Computed values

Compound & Symmetry & Case & Method & Remark & Result & experimental value \\
\hline
MoP & P-6m2 & (11-20) surface, 9.6 Å film & PBEsol & - & electron work function 4.61 eV & - \\
tetragonal Ge1 Si1 W1 & I4mm & (110) slab, slab thickness = 4.6 Å & PBE & doubtful: it includes the strain energy of another functional's geometry & γ_surf 1.84 J m⁻² & - \\
Ga4B2Sb3P3 & P1 & - & r2SCAN & doubtful: it includes the strain energy of another functional's geometry & mixing energy relative to Ga2BP3 and Ga2BSb3 in the Cc structure 97.91 meV per atom & - \\
Mn2FeGe & Ama2 & - & PBEsol & - & heat of formation -0.12 eV/atom & - \\
1T-PtSe2 & - & ultrathin sheet, thickness of 4 layers & r2SCAN & doubtful & electron work function 4.89 eV & - \\
MnFe2Ni3 & P2/m & (001) surface, 6.1 Å film & PBEsol & - & mean nearest-neighbour distance 2.440 angstrom; slab thickness between the outermost nuclei 4.152 angstrom; shortest interatomic distance 2.418 angstrom & - \\
monoclinic Bi1 Na6 O8 Sb1 & P2 & - & MACE-MPA-0 (machine-learned potential) & - & K_0 61 GPa & - \\
2H-SiGe & - & (11-20) slab, 5.9 Å thick hydrogen-passivated film & PBE & - & E_vac − E_VBM 5.11 eV & - \\
rhombohedral Hf1 Ni3 & R-3m & (0001) slab, slab thickness = 6.3 Å & PBEsol & - & DOS within ~0.2 eV of E_F 0.875 states/eV per atom & - \\
rhombohedral Ag1 Cu3 O2 & R-3m & point defect Li_{Ag}, sublattice concentration 1/4 & PBE & - & computed maximum bandgap in the neighbourhood of the Fermi energy 0.753 eV; computed HOMO-LUMO gap 0.753 eV & - \\
cubic CsO4Cl & - & (001) slab, slab thickness = 16.2 Å & r2SCAN & - & mean nearest-neighbour distance 1.757 angstrom; slab thickness between the outermost nuclei 13.58 angstrom; shortest interatomic distance 1.444 angstrom & - \\
zinc-blende GaAs & - & (110) slab, slab thickness = 22.4 Å & PBE & - & electron affinity (EA) 4.32 eV & electron affinity = 4.07 eV (single crystal, (110) face, photoelectric threshold minus gap) \\
monoclinic Ge2 S1 Se1 & P21/m & - & PBE0@PBE & - & computed bandgap energy 2.01 eV & Ge2 S1 Se1 (alloy, Pnma): band gap = 1.28 eV (optical absorption) \\
rhombohedral Cd1 Hg1 Te2 & R3m & (11-20) slab, slab thickness = 6.9 Å & LAK & - & electron affinity (EA) 3.85 eV & - \\
Al5InN6 & P31m & (10-10) surface, 4.8 Å film & r2SCAN & - & electron affinity (EA) 3.70 eV & - \\
Ge5 S3 Se3 Sn1 & - & ultrathin sheet & PBEsol & - & heat of formation -0.23 eV/atom & - \\
trigonal Al2 In1 N3 & P3m1 & point defect F_{i}^{0}, 36-site supercell & vdW-DF-C09 & doubtful & total magnetization of the cell 0.000 μB; largest atomic spin magnetic moment 0.000 μB & - \\
B2 CoTi & - & - & r2SCAN & - & DOS within ~0.2 eV of E_F 0.606 states/eV per atom; mean Fermi velocity ⟨v_F⟩ 4.130 10⁵ m/s; spin polarization near E_F 67.08 %; largest atomic spin magnetic moment 1.398 μB & - \\
orthorhombic Ag2 As1 Cd2 O8 P1 & Amm2 & - & r2SCAN & doubtful: it includes the strain energy of another functional's geometry & heat of formation -1.47 eV/atom & - \\
hexagonal InN & - & point defect Ge_{N}, sublattice concentration 1/18 & PBE & - & ΔE_sub 2.63 eV & - \\
orthorhombic Ag2 Ge1 S3 & Cmc21 & - & AM05 & doubtful: it includes the strain energy of another functional's geometry & heat of formation -0.17 eV/atom & formation enthalpy = -198 kJ/mol (298 K, EMF) \\
SrEuGe4 & I-4m2 & - & PBEsol & - & volume 23.7 Å3/atom & - \\
orthorhombic I1 In1 & Cmcm & point defect Te_{I}, sublattice concentration 1/12 & MACE-MPA-0 (machine-learned potential) & doubtful: it includes the strain energy of another functional's geometry & ΔE_sub 1.19 eV & - \\
tetragonal Bi2 O2 Se1 & I4/mmm & point defect Se_{Bi}^{0}, 25-site supercell & PBEsol & doubtful: the moment doesn't fit the electron count, so bands are partly filled on this k-mesh & computed HOMO-LUMO gap 0.000 eV & - \\
orthorhombic Al3 Ga1 N4 & Pmc21 & point defect Sc_{Al} (site 1 of 3), sublattice concentration 1/12 & PBE & - & ΔE_sub 0.10 eV & - \\
monoclinic P1 Te3 Zn1 & C2/m & - & PBE+D3(BJ) & - & lattice parameter a 6.740 angstrom; unit cell dimension b 11.68 angstrom; cell parameter along the c axis 7.298 angstrom; density ρ 5.804 g/cm^3; mean nearest-neighbour distance 2.489 angstrom; angle between the a and c axes of the conventional cell 107.4 ° & - \\
beta-Ga2O3 & C2/m & (100) slab, slab thickness = 12.1 Å & PBE & - & computed smallest direct gap 2.032 eV & bulk Ga2O3 (β, C2/m): smallest direct gap = 4.9 eV (ARPES) \\
Cl1 K1 O4 & - & (001) thin film, thickness of about 7 Å, with substitution of the outermost O by Se & PBE & - & mean nearest-neighbour distance 1.822 angstrom; separation of the outermost nuclei along the surface normal 8.322 angstrom; nearest-neighbor distance between a substituted site and the rest of the film 2.148 angstrom & - \\
rhombohedral Ga3 In1 O6 & R3 & point defect Si_{Ga} (site 2 of 3), sublattice concentration 1/12 & LDA & - & lattice parameter a 5.100 angstrom; cell parameter along the c axis 13.51 angstrom; average bond length at the dopant site (6 nearest neighbors) 1.838 angstrom; atomic volume change ΔΩ/Ω_0 0.036 % & - \\
tetragonal As1 Br3 Ca2 Sr1 & P4/mmm & - & PET-OMat-S (machine-learned potential) & - & polycrystalline shear modulus in the Voigt-Reuss-Hill approximation 21.10 GPa; modulus of elasticity (Hill average) 51.87 GPa; maximum phonon frequency at Γ (simulation cell) 169.5 cm-1; mixing energy relative to Ca3AsBr3 and Sr3AsBr3 in the Pm-3m structure 16.43 meV per atom; Poisson's ratio ν_H in the Hill approximation 0.229; polycrystalline longitudinal sound velocity 4.109 km/s & - \\
chalcopyrite BeSnP2 & - & - & PET-MAD-S 1.6 (machine-learned potential) & - & K_0 74 GPa & - \\
rhombohedral Cd1 Mg1 Te2 & R3m & point defect Te_{Mg}^{0}, 28-site supercell & PBE & - & average outward displacement of the defect's nearest neighbors 0.233 angstrom; largest displacement magnitude among host-lattice atoms 0.372 angstrom & - \\